Computed values

## Mn2AlSb, thin (100)-oriented layer, around 10 Å in thickness, indices relative to the ordered structure's axes, outermost Sb exchanged for Bi
PBE results
calculated band gap: 0.00 eV

## tetradymite-type Sb2SeTe2 (space group R-3m, #166)
PBE+D3(BJ) results
cell volume per atom: 29.7 Å^3/atom
lab value: volume = 30.32 Å³/atom (302 K, diffraction)

## Cd2Hg3Se2Te3 (space group Cm, #8), Sb at the Se position (Sb_Se) (next to 3 Cd and 1 Hg), 1 out of 6
r2SCAN results
a: 15.10 Å
cell length b: 4.549 Å
c-axis length: 11.09 Å
mean dopant-site bond length (CN = 4): 2.744 Å
ΔV_atom/V_atom: 0.860 %

## TiWMoReS8 (space group Pmm2)
PET-MAD-S 1.6 (machine-learned potential) results
remark: doubtful: it includes the strain energy of another functional's geometry
heat of formation: -0.98 eV atom⁻¹

## TiSi4C5 (space group Cm, #8)
mBJ results
calculated band gap: 1.61 eV

## Nb2VCN2 (space group I4/mmm), (001) surface, 6.7 Å film
r2SCAN results
DOS near EF (about ±0.2 eV): 0.611 states/eV per atom

## Na2S, (111) film, about 11 Å thick, with Ag for the outermost Na
MS2 results
calculated minimum direct band gap: 0.998 eV

## CuAl3 (space group P4/mmm), neutral Cu vacancy, 32-atom cell, Cu-rich
LDA results
remark: doubtful: it includes the strain energy of another functional's geometry
formation energy E_f: 0.96 eV